Simulation summary

Within AM05, B1 TiC (at 9 GPa) (remark: without LO-TO splitting) is found to have a maximum zone-center phonon frequency (no LO-TO splitting) of 578 cm⁻¹. Within GGA-PBEsol, CdZn2S3 (I-4m2) (remark: without LO-TO splitting) is found to have a maximum zone-center phonon frequency (no LO-TO splitting) of 317 cm⁻¹. Within GGA-PBEsol, rock-salt CsBr (remark: without LO-TO splitting) is found to have a maximum zone-center phonon frequency (no LO-TO splitting) of 73 cm⁻¹. Experiment gives CsBr (Pm-3m) a highest zone-centre phonon of 76.39 cm⁻¹ (measured phonon dispersion). Within EAM (force field), Ag2CuAl (P3m1) is found to have a min. optical phonon freq. at Γ (imag. as negative) of 52.55 cm⁻¹. RuIr (P-3m1) was studied in GGA-PBEsol, where its E_form equals -0.02 eV atom⁻¹. NaLaS2 (R-3m) was studied in GGA-PBEsol, where its calculated band gap equals 2.45 eV. Within GGA-PBEsol, MgZnO2 (P-6m2) (-1% uniaxial strain along [1-100]) is found to have a volume per atom of 11.1 Å³ per atom. Within PET-OMAD-S (machine-learned potential), rock-salt CdTe is found to have a volume per atom of 26.9 Å³ per atom. In the lab, CdTe (F-43m) shows a volume of 34.01 Å³/atom (diffraction). γ-TiAl (P4/mmm) (-3% biaxial strain in the (001) plane) was studied in r2SCAN meta-GGA, where its DOS within ~0.2 eV of EF equals 0.816 states/eV per atom, its mean magnitude of the group velocity on the Fermi surface equals 4.104 10⁵ m/s, its free-carrier plasma energy averaged over all directions equals 5.262 eV, its ωp (basal plane) equals 5.493 eV, its c-axis Drude plasma frequency equals 4.766 eV and its directionally averaged resistivity–mean free path product equals 8.550 10⁻¹⁶ Ω m². Within r2SCAN meta-GGA, Zr2RuB (P63/mmc) is found to have a volume per atom of 16.5 Å³ per atom. rutile GeO2 (P42/mnm) (+1% biaxial strain in the (001) plane, other dimensions held) was studied in r2SCAN meta-GGA, where its strain energy equals 2.689 meV atom⁻¹ and its mean in-plane stress (negative in compression) equals 5.114 GPa. CsCl-type LuAu (+3% biaxial strain in the (001) plane) was studied in GGA-PBEsol, where its in-plane ρλ product equals 11.13 10⁻¹⁶ Ω m², its ρλ figure of merit for c-axis transport equals 13.08 10⁻¹⁶ Ω m² and its mean in-plane stress (negative in compression) equals 3.938 GPa.